First-principles data

1. Sb2SeTe2, two-dimensional structure, uniaxial Δa/a0 = -1.5%, with a the shortest lattice vector: WC electron band mass 0.11 m0
2. ThC12 (space group Fm-3m): PET-OMat-S (machine-learned potential) ΔEf 1.91 eV atom⁻¹
3. Nb2CN (space group R-3m): DFT (PBEsol) cell volume per atom 10.8 Å3/atom
4. Ag3CuIn4 (space group Pmm2), +1.5% biaxial strain in the (001) plane: r2SCAN meta-GGA average DOS within approximately ±0.2 eV of the Fermi level 0.336 states/eV per atom, elastic strain energy 1.452 meV per atom, average in-plane stress (σxx + σyy)/2 (tensile > 0) 0.782 GPa
5. ilmenite-type MnSnO3 (space group R-3), (0001) plane strained biaxially by +3%, remaining dimensions unchanged: mBJ magnetization M 0.00 μB/atom
6. beta′-AgZn (space group Pm-3m): PET-OMAD-S (machine-learned potential) ΔEf -0.07 eV atom⁻¹; vs observed: formation enthalpy -13 kJ/mol
7. ordered Ge0.25Si0.75O2 (space group P3m1): MACE-MPA-0 (machine-learned potential) cell volume per atom 18.2 Å3/atom
8. fluorite-type PbF2: DFT (PBE) polycrystalline shear modulus in the Voigt-Reuss-Hill approximation 22.80 GPa, VRH Young's modulus 61.50 GPa, elastic stiffness constant C11 103.8 GPa, elastic stiffness constant C12 49.80 GPa, elastic stiffness constant C44 20.35 GPa; vs observed: shear modulus 22.43 GPa (fluorite, 298 K, Hill average of single-crystal elastic constants, resonance), Young's modulus 60.6 GPa (β), C11 96.1 GPa (at room temperature), C12 46.63 GPa (cubic, single crystal, 298 K), C44 24.54 GPa (fluorite, single crystal)
9. In3Te4 (space group R-3m), (0001) biaxial strain, ε = +1.6%: r2SCAN+rVV10 average DOS within approximately ±0.2 eV of the Fermi level 0.216 states/eV per atom
10. LuScO2Br2 (space group P4mm), -3.6% biaxial strain in the (001) plane: PBE+D3(BJ) lowest zone-center optical phonon frequency (negative if imaginary) 58.49 1/cm, mean electronic dielectric constant ε∞ 4.555, direction-averaged n(0) 2.134, optical anisotropy Δn (ne − no) -0.205
11. Ta2O5 (space group Cmmm), +3% [100] uniaxial strain: DFT (PBE) (remark: without LO-TO splitting) top zone-centre optical mode 825 1/cm
12. AuCl (space group I41/amd): DFT (PBEsol) lowest zone-center optical phonon frequency (negative if imaginary) 32.19 1/cm